{"formula": "2H-gallium arsenide", "case": "-3% biaxial strain in the (11-20) plane", "xc": "Tersoff (force field)", "volume per atom [Å³/atom]": 21.8, "lab value": "unstrained GaAs (F-43m): volume 22.59 Å³/atom (diffraction)"}
{"formula": "tungsten trisulfide", "sg": "P4/nmm", "xc": "PET-MAD-S 1.6 (machine-learned potential)", "remark": "doubtful: it relaxed to a cell whose proportions differ from the given one's by over 8%", "volume per atom [Å³/atom]": 28.3}
{"formula": "Al₂Ge", "sg": "P3̄m1", "xc": "LDA", "volume per atom [Å³/atom]": 18.5}
{"formula": "Mg₄BrClI₆", "sg": "Cm", "xc": "rVV10", "volume per atom [Å³/atom]": 32.5}
{"formula": "Ru₃Nb₂Mo", "sg": "P4/mmm", "xc": "PET-OMat-S (machine-learned potential)", "volume per atom [Å³/atom]": 15.7}
{"formula": "Nb₂CN", "sg": "I4₁/amd", "xc": "PBEsol", "volume per atom [Å³/atom]": 10.8}
{"formula": "CaSrI₄", "sg": "Cmmm", "xc": "MACE-MPA-0 (machine-learned potential)", "volume per atom [Å³/atom]": 47.2}
{"formula": "delafossite copper gallium oxide", "case": "+0.5% biaxial strain in the (10-10) plane", "xc": "PET-OMat-S+D3(BJ) (machine-learned potential)", "volume per atom [Å³/atom]": 11.2, "lab value": "unstrained CuGaO2 (R-3m): volume 11.32 Å³/atom (diffraction)"}
{"formula": "Al4CO4", "sg": "Cmc21", "case": "+0.5% biaxial strain in the (001) plane", "xc": "r2SCAN", "volume per atom [Å³/atom]": 12.4, "lab value": "unstrained Al4CO4 (Cmc21): volume 12.46 Å³/atom (diffraction)"}
{"formula": "CuInBi", "sg": "P63mc", "xc": "optB88-vdW", "volume per atom [Å³/atom]": 25.0}
{"formula": "ScLaO₄", "sg": "Cm", "xc": "LC-ωPBE+SOC", "volume per atom [Å³/atom]": 12.9}
{"formula": "Lu6WS12", "sg": "R-3", "xc": "r2SCAN", "volume per atom [Å³/atom]": 22.2}
{"formula": "BeCN₂", "sg": "I4̄2d", "xc": "PET-OMat-S (machine-learned potential)", "volume per atom [Å³/atom]": 9.6}
{"formula": "ZnMg₅", "sg": "R32", "xc": "PET-MAD-S 1.6 (machine-learned potential)", "volume per atom [Å³/atom]": 20.8}
{"formula": "Ca2La4Sn2CN", "sg": "I4/mmm", "xc": "HSE06", "volume per atom [Å³/atom]": 26.5}
{"formula": "tetragonal silver indium selenide", "case": "+1.5% biaxial strain in the (110) plane", "xc": "PBEsol", "volume per atom [Å³/atom]": 27.7, "lab value": "unstrained AgInSe2 (I-42d): volume 27.27 Å³/atom (diffraction)"}